Compound & Symmetry & System & Method & Remark & Result & measured \\
\hline
Co7Ag & P-6m2 & - & BEEF-vdW & - & magnetization M 1.4 μB per atom & - \\
Mg2CoAl & P63/mmc & - & PBEsol & - & volume 16 A^3/atom & - \\
Eu-Mg-Y compound Eu3Mg4Y & P4/mmm & - & HSE06 & - & bulk modulus B0 24 GPa & - \\
Sc-Co-Ga compound ScCo2Ga & Cmcm & on the lattice of ScPt2Ga & HSE06 & - & magnetization M 0.7 μB per atom & unstrained ScCo2Ga (Fm-3m): saturation moment per atom = 0.125 μB (at 4.2 or 5 K) \\
cobalt monogermanide & P6/mmm & - & PET-OMat-S (machine-learned potential) & - & VRH shear modulus G 93.45 GPa; E_VRH 234.2 GPa; elastic constant C11 282.3 GPa; elastic constant C12 94.26 GPa; elastic constant C13 87.64 GPa; elastic constant C33 322.6 GPa & - \\
Y-Zr-Pt compound YZrPt6 & P4/mmm & - & PBEsol & - & softest optical mode frequency at q = 0 (negative if unstable) 92.45 1/cm & - \\
Ta-Ni compound Ta2Ni & I4/mmm & on the lattice of Ta2Pt & r2SCAN & - & density of states within about 0.2 eV of the Fermi energy 1.052 states/eV per atom; average Fermi velocity 3.689 10⁵ m/s; elastic constant C11 186.5 GPa; elastic constant C12 158.8 GPa; elastic constant C13 95.89 GPa; elastic constant C33 213.6 GPa & - \\
Sc2CoCGe & C2/m & - & PBEsol & - & theoretical band gap 0.0 eV & - \\
Y3SiN & Cmcm & - & BLYP & - & density of states within about 0.2 eV of the Fermi energy 0.919 states/eV per atom & - \\
Ti4C3Sb & R-3m & - & RPA@r2SCAN & - & heat of formation -0.8 eV per atom & - \\
lanthanum yttrium aluminum oxide (LaYAl2O6) & P4/mmm & - & PBEsol & - & heat of formation -3.4 eV per atom & - \\
B-tantalum pentoxide & - & +0.5% biaxial strain in the (001) plane & HSE06 & - & unit-cell parameter a 12.88 angstrom; unit-cell edge length b 4.898 angstrom; cell parameter along the c axis 5.519 angstrom; D_calc 8.669 g/cm³; mean nearest-neighbor separation 1.892 angstrom; shortest O nearest-neighbour distance 1.836 angstrom & Ta2O5 (C2/c): a = 12.785, b = 4.854, c = 5.528 Å (X-ray powder diffraction, on the paper's own axes); unstrained Ta2O5 (phase not stated): density = 8.2 g/cm³ (given as specific gravity) \\
B2NSb & P3m1 & - & rev-vdW-DF2 & - & volume 14 A^3/atom & - \\
Be2Ge2P3Sb & C2 & on the lattice of Be2Ge2P3As & PBEsol & - & theoretical direct gap Eg,dir 0.556 eV & - \\
silver selenide & Cmcm & on the lattice of Ag2S & HSE06 & doubtful: it relaxed to a cell whose proportions differ from the given one's by over 8% & theoretical band gap 1.6 eV & unstrained Ag2Se (β): band gap = 0.07 eV \\
cesium rubidium manganese oxide (CsRb2MnO4) & I-42m & - & LDA & - & magnetization M 0.2 μB per atom & - \\
Li5HCl4 & I4/mmm & - & PET-MAD-S 1.6 (machine-learned potential) & - & bulk modulus B0 32 GPa & - \\
Rb2K2AgAuP2 & Pm & - & HSE06 & - & unit-cell parameter a 6.356 angstrom; unit-cell edge length b 12.40 angstrom; cell parameter along the c axis 6.360 angstrom; D_calc 4.234 g/cm³; mean nearest-neighbor separation 2.918 angstrom; cell angle beta (conventional cell) 105.5 deg & - \\
HfZr4Se5Te5 & P3m1 & +3% uniaxial strain along [1-100] & HSE06 & - & theoretical band gap 0.0 eV & - \\
simple cubic bismuth & - & - & r2SCAN & - & D_calc 10.05 g/cm³; mean nearest-neighbor separation 3.256 angstrom; unit-cell parameter a 3.256 angstrom; ⟨d⟩ from the Bi site to its 6 NNs 3.256 angstrom & Bi (rhombohedral, R-3m): density = 9803 kg/m³ \\
Ti-Fe-Cd compound TiFe2Cd & P4/mmm & - & PBEsol & doubtful & softest optical mode frequency at q = 0 (negative if unstable) 94.80 1/cm & - \\
MgCd3SeTe3 & Amm2 & - & HSE06 & - & volume 33 A^3/atom & - \\
yttrium manganese gallium carbide (Y2Mn2Ga2C) & C2/m & - & PET-OMat-S (machine-learned potential) & - & heat of formation -0.5 eV per atom & - \\
In3Al3As4P2 & Cm & at 1 GPa & evGW@r2SCAN & - & theoretical band gap 1.9 eV & - \\